Calculated properties

Na4TaNb3N8 in R-3m, no. 166 by r²SCAN => computed band gap 1.3 eV
RbV(SO4)2 in R-3, no. 148 by r²SCAN+U => computed band gap 1.6 eV
MnCr2GeSe6 in R3, no. 146 by HSE => computed band gap 0.8 eV
C18H14O in P-1, no. 2 by HSE => computed band gap 2.6 eV
USe2Cl2 in C2/m, no. 12 by HSE => computed band gap 2.0 eV
MgZn2P2 in P-3m1, no. 164 by HSE => computed band gap 1.2 eV
PbHg2Cl6 in P-1 by HSE => computed band gap 3.6 eV
ZnInAlTe2Se2 in P1, no. 1 by HSE => computed band gap 2.1 eV
MgB7 in Imma by HSE => computed band gap 2.2 eV [observed: band gap 1.9 eV (single crystal, UV-vis spectroscopy)]
ordered Rb0.5K1.5Te in P-4m2, no. 115 by r²SCAN+rVV10 => computed band gap 2.4 eV
CsCaTaS4 in P21/m by HSE => computed band gap 3.4 eV
Tl2AlF5 in Cmcm, no. 63 by HSE => computed band gap 4.9 eV